{"formula": "Sc2TiO5", "sg": "#63", "xc": "r²SCAN+D3(BJ)", "calculated VBM–CBM gap [eV]": 3.63}
{"formula": "Pd4AuIn", "sg": "#12", "xc": "DFT-r2SCAN", "formation energy [eV/atom]": -0.36}
{"formula": "(0001) BiF3 surface", "sg": "#165", "case": "3.6 Å slab", "xc": "HLE16", "IP [eV]": 10.21}
{"formula": "Sr3YIr8", "sg": "#8", "case": "neutral He in an interstitial position, calculated in a cell of 36 atoms", "xc": "MS-PBEl", "DOS near EF (about ±0.4 eV) [states/eV per atom]": 0.801}
{"formula": "TiSnPt2S8", "sg": "P2/m", "case": "Rh substituting for Pt (site 1 of 2), 1 in 4", "xc": "r²SCAN+rVV10", "lattice parameter a [angstrom]": 6.198, "b-axis lattice constant [angstrom]": 3.543, "lattice parameter c [angstrom]": 10.71, "avg. dopant–NN distance (6 neighbors) [angstrom]": 2.375, "change in cell volume per atom [%]": -1.990}
{"formula": "Cu4ZnCdSn2S8", "sg": "#5", "xc": "DFT-r2SCAN", "formation energy [eV/atom]": -0.55}
{"formula": "(010) RuRhPtAl3 surface", "sg": "#38", "case": "4.2 Å slab", "xc": "HSEsol", "work function φ [eV]": 4.94}
{"formula": "Ti5Cu", "sg": "#65", "xc": "SevenNet-0 (machine-learned potential)", "frequency of the lowest Γ-point optical mode (negative values denote imaginary frequencies) [1/cm]": 92.06}
{"formula": "In6P5As", "sg": "Pm", "case": "Si substituting for P (site 2 of 5), 1 in 10", "xc": "DFT-r2SCAN", "lattice parameter a [angstrom]": 7.276, "b-axis lattice constant [angstrom]": 4.195, "lattice parameter c [angstrom]": 10.36, "avg. dopant–NN distance (4 neighbors) [angstrom]": 2.571, "change in cell volume per atom [%]": 0.608}
{"formula": "(010) BiSb3Te6 surface", "sg": "#11", "case": "6.4 Å slab", "xc": "HISS", "calculated VBM–CBM gap [eV]": 0.39, "observed": "bulk BiSb3Te6 (alloy, R-3m): band gap 0.17 eV (FTIR absorption edge)"}
{"formula": "Ta3V2N5", "sg": "#187", "case": "neutral N monovacancy (site 3 of 3), pure-element reservoirs, 40-atom supercell", "xc": "DFT-HSE06", "remark": "doubtful: it includes the strain energy of another functional's geometry", "defect formation enthalpy ΔHf [eV]": 4.90}
{"formula": "ordered Ge0.5Si0.5O2", "sg": "#109", "case": "neutral Si-on-Ge antisite defect, calculated in a cell of 48 atoms", "xc": "DFT-PBEsol", "calculated maximum bandgap in the neighbourhood of the Fermi energy [eV]": 3.043, "calculated energy gap between occupied and unoccupied states [eV]": 3.043}
{"formula": "FeCoAl2", "sg": "Fm-3m", "xc": "DFT-HSE06", "calculated VBM–CBM gap [eV]": 0.00}
{"formula": "Y2Rh5P2", "sg": "P4/mmm", "xc": "DFT-r2SCAN", "DOS near EF (about ±0.4 eV) [states/eV per atom]": 0.450}
{"formula": "(110) PtNiSb4 surface", "sg": "#10", "case": "9.5 Å slab", "xc": "WC", "work function φ [eV]": 4.60}
{"formula": "(10-10) Rb2LiRhBr6 surface", "sg": "#164", "case": "6.3 Å slab", "xc": "HSE12s+SOC", "IP [eV]": 6.52}
{"formula": "ordered Sc3Ga0.25Al0.75", "sg": "#123", "case": "neutral Al monovacancy (site 2 of 2), calculated in a cell of 32 atoms", "xc": "DFT-HSE06", "DOS near EF (about ±0.4 eV) [states/eV per atom]": 1.159}
{"formula": "Au6Ag5In", "case": "thin (001)-oriented layer, t_film ≈ 12 Å, surface ∥ parent {110}_tet, Hg replacing the outermost Au", "xc": "DFT-PBEsol", "mean nearest-neighbor separation [angstrom]": 2.857, "geometric thickness (center to center of the outermost atoms) [angstrom]": 10.65, "separation between a replacement atom and the closest atom in the rest of the thin film [angstrom]": 2.881}
{"formula": "MgAlGaHfO6", "sg": "#146", "xc": "DFT-r2SCAN", "formation energy [eV/atom]": -3.09}
{"formula": "TiNb2TaC4", "sg": "#123", "case": "neutral C monovacancy (next to 2 Nb, 2 Ta and 2 Ti), pure-element reservoirs, 32-atom supercell", "xc": "r²SCAN+SOC", "remark": "doubtful: it includes the strain energy of another functional's geometry", "defect formation enthalpy ΔHf [eV]": 0.59}
{"formula": "CdBeZnHgTe4", "sg": "I-4", "xc": "SevenNet-l3i5 (machine-learned potential)", "elastic constant C44 [GPa]": 23.11, "highest Γ-point phonon frequency of the simulation cell [1/cm]": 353.7, "ΔH_mix relative to CdZn2HgTe4 (I-4) and CdBe2HgTe4 (I-4) [meV atom⁻¹]": -1.558, "VRH Poisson's ratio": 0.327, "longitudinal sound speed in the polycrystalline material [km/s]": 3.251, "transverse wave speed cT in a polycrystalline solid [km/s]": 1.649}
{"formula": "YScIr", "sg": "#157", "case": "Zr-for-Y substitution, 1-in-9 replacement", "xc": "SOGGA", "DOS near EF (about ±0.4 eV) [states/eV per atom]": 1.005}
{"formula": "FeRh2Al8", "sg": "Immm", "case": "(001) surface, 5.3 Å film", "xc": "r²SCAN+rVV10", "remark": "not the ground state; doubtful", "spin polarization P close to the Fermi level [%]": -10.04}
{"formula": "(110) Sc4AgZn surface", "sg": "#123", "case": "9.2 Å slab", "xc": "DFT (LDA)", "work function φ [eV]": 3.43}
{"formula": "Mg3HfNi8", "sg": "#8", "case": "neutral Ni monovacancy (site 1 of 4), pure-element reservoirs, 36-atom supercell", "xc": "DFT-r2SCAN", "defect formation enthalpy ΔHf [eV]": 1.78}
{"formula": "(100) SrMn2C2 surface", "sg": "#139", "case": "3.5 Å slab", "xc": "DFT-r2SCAN", "DOS near EF (about ±0.2 eV) [states/eV per atom]": 0.478, "spin polarization P close to the Fermi level [%]": 16.06, "largest on-site spin moment [μB]": 1.765}
{"formula": "TaMoS3Se", "sg": "#26", "case": "ultrathin sheet, number of layers: 2", "xc": "HSE06+D3(BJ)", "calculated VBM–CBM gap [eV]": 0.00}
{"formula": "Hf3TiSe5Te3", "sg": "#156", "case": "Cl-for-Se substitution (site 5 of 5), doped with 20% chlorine", "xc": "LDA+SOC", "DOS near EF (about ±0.4 eV) [states/eV per atom]": 0.450}
{"formula": "(101) Sc5Si3 surface", "sg": "#140", "case": "11.9 Å slab", "xc": "DFT-r2SCAN", "work function φ [eV]": 3.41}
{"formula": "(110) Y3Ag2Al surface", "sg": "#123", "case": "10.1 Å slab", "xc": "DFT (LDA)", "DOS near EF (about ±0.2 eV) [states/eV per atom]": 0.974}
{"formula": "(100) Ba2MgS2I2 surface", "sg": "#139", "case": "5.0 Å slab", "xc": "WC", "remark": "doubtful: it includes the strain energy of another functional's geometry", "surface energy per unit area [J/m²]": 0.43}
{"formula": "(100) LaRuPdSi2 surface", "sg": "#119", "case": "6.2 Å slab", "xc": "DFT-r2SCAN", "work function φ [eV]": 3.82}